Calculated properties

ZnHgSe2 [R-3m, #166] (using the PbZnSe2 cell parameters) was studied in PET-MAD-S 1.6 (machine-learned potential), where its lowest ω_opt(Γ) (< 0 if imaginary) equals -92.91 cm-1. AgLiCl2 [R-3m, #166] (-0.8% [1-100] uniaxial strain) was studied in optB88-vdW, where its lowest ω_opt(Γ) (< 0 if imaginary) equals 81.06 cm-1. Within PW91, BaSb2O6 (barium metaantimonate) [P-31m, #162] ((0001)-plane biaxial strain: -1.2%) is found to have a lowest ω_opt(Γ) (< 0 if imaginary) of 89.52 cm-1. Within PET-MAD-S 1.6 (machine-learned potential), AlTi3N [Pm-3m, #221] (P = 6 GPa) is found to have a lowest ω_opt(Γ) (< 0 if imaginary) of 235.7 cm-1. AgSrAs [P6_3/mmc, #194] was studied in MACE-MPA-0 (machine-learned potential), where its lowest ω_opt(Γ) (< 0 if imaginary) equals 57.90 cm-1. Within PET-MAD-S 1.6 (machine-learned potential), In3Al3NSb5 [P3m1] is found to have a lowest ω_opt(Γ) (< 0 if imaginary) of -209.8 cm-1. wurtzite gallium monoarsenide [P6_3mc, #186] ((0001) in-plane biaxial strain of +3%, no out-of-plane cell relaxation) was studied in GFN1-xTB (tight binding), where its lowest ω_opt(Γ) (< 0 if imaginary) equals 50.43 cm-1. Al2AsSb [R3m, #160] was studied in GGA-PBEsol, where its lowest ω_opt(Γ) (< 0 if imaginary) equals 56.25 cm-1. CuPt-type Ga2AsSb was studied in LDA, where its lowest ω_opt(Γ) (< 0 if imaginary) equals 51.12 cm-1. Within GGA-PBE, AlBNP [P3m1] (on the lattice of GaBNP) is found to have a lowest ω_opt(Γ) (< 0 if imaginary) of 187.1 cm-1. Cu3Pt7 [C2, #5] was studied in PET-OMat-S (machine-learned potential), where its lowest ω_opt(Γ) (< 0 if imaginary) equals 51.29 cm-1. Within PET-OMat-S (machine-learned potential), GeSiN2O [Cm, #8] ((001)-plane biaxial strain: -0.5%) is found to have a lowest ω_opt(Γ) (< 0 if imaginary) of 210.0 cm-1. Within GFN1-xTB (tight binding), Sn5Si3 [P3m1, #156] is found to have a lowest ω_opt(Γ) (< 0 if imaginary) of 25.13 cm-1. K2NaAlF6 (dipotassium sodium aluminum hexafluoride) [Fm-3m, #225] ((111)-plane biaxial strain: -0.75%) was studied in GGA-PBE, where its lowest ω_opt(Γ) (< 0 if imaginary) equals 43.14 cm-1, its average electronic part of the relative permittivity equals 1.972, its direction-averaged n(0) equals 1.404 and its double refraction (ne − no) equals 0.000. Experiment gives unstrained K2NaAlF6 (Fm-3m) a refractive index of 1.376 (at 589 nm). B1 aluminium nitride ((110)-plane biaxial strain: -1.5%) was studied in GGA-PBE, where its lowest ω_opt(Γ) (< 0 if imaginary) equals 456.2 cm-1. Within SevenNet-0 (machine-learned potential), a nanosheet of ScSbSeTe2 is found to have a lowest ω_opt(Γ) (< 0 if imaginary) of 36.00 cm-1. Na3As-type trisodium antimonide ((0001) in-plane biaxial strain of +1.5%, no out-of-plane cell relaxation) was studied in GGA-PBEsol, where its lowest ω_opt(Γ) (< 0 if imaginary) equals 45.36 cm-1. Within LDA, AgRbF3 [Pm-3m, #221] (+0.5% [111] uniaxial strain) is found to have a lowest ω_opt(Γ) (< 0 if imaginary) of 73.11 cm-1. Within LDA, alpha-tin(II) oxide [P4/nmm, #129] (+2.4% [001] uniaxial strain) is found to have a lowest ω_opt(Γ) (< 0 if imaginary) of 114.6 cm-1. NaSbO2 (sodium metaantimonite) [P4mm, #99] was studied in GGA-PBEsol, where its lowest ω_opt(Γ) (< 0 if imaginary) equals 187.5 cm-1. Within GFN1-xTB (tight binding), TiN (titanium(III) nitride) (+1% [001] uniaxial strain) is found to have a lowest ω_opt(Γ) (< 0 if imaginary) of 258.2 cm-1. hexagonal GaInO3 [P6_3/mmc, #194] ((0001)-plane biaxial strain: -1%) was studied in GGA-PBEsol, where its lowest ω_opt(Γ) (< 0 if imaginary) equals 81.97 cm-1, its average electronic part of the relative permittivity equals 4.492 and its direction-averaged n(0) equals 2.119. SnHfSr2O6 [Fm-3m, #225] (P = 2 GPa) was studied in MACE-MPA-0 (machine-learned potential), where its lowest ω_opt(Γ) (< 0 if imaginary) equals -165.1 cm-1. Within SevenNet-0 (machine-learned potential), Hf2SSeTe2 [C2/m, #12] is found to have a lowest ω_opt(Γ) (< 0 if imaginary) of 39.42 cm-1. SiGe [R-3m, #166] ((0001) in-plane biaxial strain of +1%, no out-of-plane cell relaxation) was studied in Tersoff (force field), where its lowest ω_opt(Γ) (< 0 if imaginary) equals 123.8 cm-1. Within PET-OMat-S (machine-learned potential), a nanosheet of FeTe (ferrous telluride) is found to have a lowest ω_opt(Γ) (< 0 if imaginary) of 82.74 cm-1. Within PET-OMat-S (machine-learned potential), thortveitite-type indium digermanate [C2/m, #12] (+1% [001] uniaxial strain) is found to have a lowest ω_opt(Γ) (< 0 if imaginary) of -34.21 cm-1. Within SevenNet-l3i5 (machine-learned potential), TlMg10As [Amm2, #38] (remark: doubtful: it relaxed to a cell whose proportions differ from the given one's by over 8%) is found to have a lowest ω_opt(Γ) (< 0 if imaginary) of 35.89 cm-1. Within PET-MAD-S 1.6 (machine-learned potential), Ti2CSi [Pmmn, #59] is found to have a lowest ω_opt(Γ) (< 0 if imaginary) of -116.5 cm-1. hcp Ag [P63/mmc] was studied in LDA, where its lowest ω_opt(Γ) (< 0 if imaginary) equals 75.29 cm-1. Within r²SCAN, La2S2Te [P-3m1, #164] is found to have a lowest ω_opt(Γ) (< 0 if imaginary) of 76.92 cm-1. InBi (indium monobismuthide) [P6_3mc, #186] (using the InSb cell parameters) was studied in PET-OMat-S (machine-learned potential), where its lowest ω_opt(Γ) (< 0 if imaginary) equals 14.44 cm-1.